Computed values

barium lanthanum ruthenium oxide (Ba2LaRuO6) [R-3, no. 148] was studied in optPBE-vdW (remark: not the ground state), where its largest local spin magnetic moment μ_spin equals 1.966 Bohr magnetons. In experiments on Ba2LaRuO6 (P-1), the ordered moment is 1.96 μB (powder, for Ru, neutron diffraction). S at the N position in MoNa5NO4 [Cmcm, no. 63] (1 in 4) was studied in RS-DDH (remark: doubtful: differences from other cells or methods may come from unequal k-meshes, smearings or other settings), where its largest local spin magnetic moment μ_spin equals 0.531 Bohr magnetons. A neutral vacant F site (site 3 of 3) in cesium yttrium fluoride (Cs3YF6) [P-1, no. 2] (30-atom cell) was studied in DFT (PBEsol) (remark: doubtful: the result may have an error that comes from the set-up or the analysis), where its largest local spin magnetic moment μ_spin equals 0.043 Bohr magnetons. C substituting for N (next to 1 Zr) in Ba2ZrTiN4 [P4mm] (1 in 16) was studied in DFT (PBEsol), where its largest local spin magnetic moment μ_spin equals 0.288 Bohr magnetons. A (010) slab of potassium gold cobalt oxide (K2AuCoO4) [Amm2, no. 38] (6.6 Å film) was studied in HISS, where its largest local spin magnetic moment μ_spin equals 1.779 Bohr magnetons. Within DFT (PBEsol), Re substituting for Zr in ZrO2 [Pca21] (1 in 8) (remark: doubtful: differences from other cells or methods may come from unequal k-meshes, smearings or other settings) is found to have a largest local spin magnetic moment μ_spin of 1.563 Bohr magnetons. melilite-type FeBa2Ge2O7 was studied in DFT (r2SCAN), where its largest local spin magnetic moment μ_spin equals 3.446 Bohr magnetons. Within HSE12s, O at the N position in NiCN2 [Cmcm, no. 63] (1 in 16) (remark: doubtful) is found to have a largest local spin magnetic moment μ_spin of 1.697 Bohr magnetons. scandium zinc vanadium oxide (ScZnVO4) [Imma, no. 74] was studied in hybrid DFT (HSE06), where its largest local spin magnetic moment μ_spin equals 1.838 Bohr magnetons. Ag at the vanadium position in L12 Pd3V (1 in 8) was studied in HISS, where its largest local spin magnetic moment μ_spin equals 2.498 Bohr magnetons. Within DFT (r2SCAN), the (100) surface of AgCuF3 [Pnma] (8.3 Å film) is found to have a largest local spin magnetic moment μ_spin of 0.777 Bohr magnetons. A (100) slab of RhCs2F4Cl2 [I4/mmm, no. 139] (3.5 Å film) was studied in HSE03, where its largest local spin magnetic moment μ_spin equals 0.702 Bohr magnetons. Within HSE12, MoGeO4 [I4_1md, no. 109] is found to have a largest local spin magnetic moment μ_spin of 1.288 Bohr magnetons. Within DFT (r2SCAN), a 2D sheet of magnesium vanadium iodide (MgVI4) [P2/m, no. 10] (2 layers) is found to have a largest local spin magnetic moment μ_spin of 2.559 Bohr magnetons. A (010) thin film of titanium vanadium carbide (Ti3V2C5) (about 8 Å thick, with Cr for the outermost Ti) was studied in BLYP (remark: doubtful), where its largest local spin magnetic moment μ_spin equals 0.766 Bohr magnetons. Within DFT (PBEsol), a (100) slab of holmium ruthenium silicide (HoRu2Si2) [I4/mmm, no. 139] (4.1 Å film) is found to have a largest local spin magnetic moment μ_spin of 3.560 Bohr magnetons.